First-principles data

formula  symmetry  case  method  remark  result  experimental value
CsCl-type NiAl  -  (110) facet, slab thickness = 8.2 Å  PBEsol  -  electronic DOS in a window of about ±0.2 eV centered on the Fermi energy 0.506 states/eV per atom  -
B2 CoFe  -  (110) facet, slab thickness = 10.0 Å  r2SCAN  -  work function Φ 4.93 eV  -
Ru2B3  P63/mmc  C substituting for B (3-fold site), 5.56% C  LDA  -  electronic DOS in a window of about ±0.4 eV centered on the Fermi energy 0.255 states/eV per atom  -
TiWAl4  Amm2  -  PBE  -  bulk elastic modulus 131 GPa  -
Mo2SSe3  Cm  sheet, 1 layer  HSE06@PBE  -  computed E_g 2.07 eV  -
ZnSnAsSb  R3m  (11-20) facet, slab thickness = 8.5 Å  PBEsol  -  mean nearest-neighbour distance 2.542 angstrom; separation of the film's two opposite outermost atomic planes 7.115 angstrom; minimum interatomic distance 2.406 angstrom  -
Cs2TiCl4Br2  Imm2  (110) surface, 18.0 Å film  PBEsol  -  VBM depth below vacuum 6.08 eV  -
Hf3S5Se  R3  sheet, 3 layers  PBEsol  -  hole eff. mass (directional harmonic avg.) 0.242 m_e  -
ordered Cd0.5Mg0.5S0.5Se0.5  R3m  (11-20) facet, slab thickness = 8.4 Å  revPBE+D3(BJ)  -  conduction band minimum below the vacuum level 3.81 eV  -
zinc-blende BeSe  -  neutral Li_i center, Be-rich case, periodic cell with 32 atoms  r2SCAN  doubtful  energy of formation 1.87 eV  -
AgAu  P4/mmm  -  EAM (force field)  -  volume 16.8 A^3/atom  -
Pt3SSe5  P3m1  neutral Pt_S center, 36 atoms per supercell, pure elements as reference  optB88-vdW  doubtful: it includes the strain energy of another functional's geometry  energy of formation 1.00 eV  -
GaScO3  C2/m  -  SevenNet-l3i5 (machine-learned potential)  -  bulk elastic modulus 144 GPa  -
BeGePAs  R3m  (11-20) facet, slab thickness = 9.4 Å  PBEsol  -  surface energy γ 0.90 J m⁻²  -
ordered Mg0.5Zn0.5O  -  (001) film, t_film ≈ 9 Å, surface ∥ parent {100}_cubic, outermost Zn → Sn  vdW-DF2  -  VBM depth below vacuum 4.55 eV  -
ordered Cd0.25Zn0.75O  P3m1  -  HSE06@PBE  -  computed smallest valence-to-conduction band gap at the same k-point 1.676 eV  Cd0.25Zn0.75O (alloy, P63mc): band gap 2.46 eV (film, near-band-edge luminescence)
α-quartz GeO2  P3121  (0001) facet, slab thickness = 9.5 Å  PBE0@PBE  -  computed smallest valence-to-conduction band gap at the same k-point 6.246 eV  bulk GeO2 (hexagonal, quartz type, P3121): band gap 6.6 eV
ordered BiSbSe1.5Te1.5  Cm  -  PBE  -  formation energy per atom -0.24 eV per atom  -
GeBi2Te4  R3m  -  rev-vdW-DF2  doubtful  conduction-band effective mass 0.12 m_e  -
1T'-MoTe2  -  sheet, 1-layer  LDA  -  work function Φ 4.67 eV  MoTe2 (1T' (monoclinic), P21/m): work function 4.5 eV (film, UPS)
Li6SbBi  R-3m  neutral Va_Sb center, in-plane biaxial strain of -0.5%, (0001) orientation (pseudocubic {111}), 32-atom simulation cell, elemental phases as reference  PBE+D3  doubtful: it includes the strain energy of another functional's geometry  energy of formation 3.67 eV  -
GaSb  -  (110) film, about 11 Å thick  HSE06@PBE  -  computed smallest valence-to-conduction band gap at the same k-point 1.150 eV  -
delta-AuSn  -  (11-20) facet, slab thickness = 6.5 Å  PBE  -  surface energy γ 0.77 J m⁻²  -
CsCl-type CoSi  -  Fe_Co center, 1 in every 16 substituted  PBE  doubtful  total magnetic moment per cell 9.905 μ_B  -